Simulation summary

vdW-DF3-opt2 run on Ag4CuS2 (space group R-3m), (0001) surface, 14.2 Å film finished: calculated band gap = 0.00 eV
DFT-r2SCAN run on (10-10)-oriented Zn3Cu2PtHf3 surface (space group P-62m, #189), 5.9 Å thick film finished: mean distance to the nearest neighbour = 2.543 Å, distance between the film's outermost nuclei = 4.482 Å, shortest distance between two atoms = 2.462 Å
TASK run on Ti2CaO4 (space group Cmcm, #63), substitutional Cd on the Ti site, 1/12 substitution finished: density of states within about 0.4 eV of the Fermi level = 0.357 states/eV per atom
DFT-r2SCAN run on MgZnO2 (space group Pmmn) finished: volume = 9.5 Å³ per atom
DFT-PBEsol run on Rb4Li4SeSTe2 (space group I4mm) finished: shear modulus (Hill average) = 13.13 GPa, Young's modulus (Hill average) = 32.81 GPa, highest zone-centre vibration of the computed cell = 376.8 cm⁻¹, energy of mixing from Rb2Li2SeTe and Rb2Li2STe in the P4mm structure = -0.155 meV/atom, Poisson's ratio (Hill average) = 0.250, longitudinal speed of sound in a polycrystal = 3.284 km/s
HSE03 run on ZrAuGa (space group P63mc), (11-20) surface, 8.7 Å film finished: work function = 4.51 eV
GAM run on TiTaZnC (space group R3m) (remark: doubtful: it includes the strain energy of another functional's geometry) finished: energy of formation = -0.17 eV per atom
PET-MAD-S 1.6 (machine-learned potential) run on MgSr5Ba3 (space group Imm2, #44) finished: volume = 53.3 Å³ per atom
DFT (LDA) run on LaRhP (space group P63/mmc), Se substituting for P, 1 in 8 finished: density of states within about 0.4 eV of the Fermi level = 0.725 states/eV per atom
DFT-r2SCAN run on MgSr2S3 (space group P-3m1, #164), neutral Cu interstitial, simulation box of 24 atoms (remark: doubtful) finished: net spin moment of the cell = 0.111 μB, largest spin moment on one atom = 0.006 μB
DFT-r2SCAN run on Ga4SrO7 (space group Pmn21, #31), neutral O-site vacancy (site 4 of 4), simulation box of 48 atoms finished: mean outward shift of the defect site's first shell of neighbours = -0.234 Å, largest shift of a host atom = 0.270 Å
DFT-HSE06 run on ordered CsCaP0.5As0.5 (space group P4mm, #99) finished: calculated widest gap near the Fermi level = 2.307 eV, calculated gap between filled and empty levels = 2.307 eV
DFT-HSE06 run on cubic perovskite strontium metagermanate, substitutional Zr on the Sr site, 1/8 substitution finished: calculated widest gap near the Fermi level = 2.094 eV, calculated gap between filled and empty levels = 0.000 eV [experiment: undoped SrGeO3 (cubic perovskite, Pm-3m): band gap = 2.7 eV]
r2SCAN+D3(BJ)-ATM run on (100)-oriented titanium monosulphide surface (space group I41md, #109), 11.2 Å thick film finished: electron affinity = 4.37 eV
DFT-HSE06 run on (111)-oriented MgBa2H6 surface (space group Fm-3m, #225), 4.6 Å thick film finished: surface energy = 0.27 J/m²
r2SCAN+D3(BJ)-ATM run on chalcopyrite copper aluminium disulphide, substitutional Ge on the Cu site, 1/10 substitution finished: net spin moment of the cell = 0.997 μB, largest spin moment on one atom = 0.276 μB
DFT-HSE06 run on Pt5TlP (space group P4/mmm), neutral Tl-on-P antisite, 28-atom cell, from the pure elements (remark: doubtful: it includes the strain energy of another functional's geometry) finished: defect formation energy = 3.33 eV
DFT-r2SCAN run on Ag5Pd7 (space group Pmm2, #25), neutral Ag-site vacancy (next to 6 Ag and 6 Pd), simulation box of 36 atoms finished: mean outward shift of the defect site's first shell of neighbours = -0.044 Å, largest shift of a host atom = 0.055 Å
DFT-PBEsol run on (110)-oriented NiCo2Rh surface (space group P4mm, #99), 7.2 Å thick film finished: net moment = 1.24 μB per atom
DFT-PBEsol run on Al5Cu4Co (space group C2/m, #12) finished: lowest optical phonon at the zone centre (negative if imaginary) = 96.38 cm⁻¹
DFT-PBEsol run on NbGe (space group P213), (001) surface, 12.7 Å film finished: surface energy = 1.92 J/m²
HSEsol run on (11-20)-oriented Ga4CuNi2Y surface (space group R-3m, #166), 10.1 Å thick film finished: calculated band gap = 0.00 eV
DFT-HSE06 run on ordered Ge0.25Si0.75 (space group Pm, #6), substitutional Sb on the Ge site (next to 3 Ge and 1 Si), 1/8 substitution (remark: doubtful: it includes the strain energy of another functional's geometry) finished: substitution energy = 1.09 eV
DFT-PBEsol run on Nb2Ru, (001) film, about 10 Å thick, with V for the outermost Nb finished: density of states within about 0.2 eV of the Fermi level = 1.169 states/eV per atom, spin polarisation near the Fermi level = 24.53 %, largest spin moment on one atom = 1.833 μB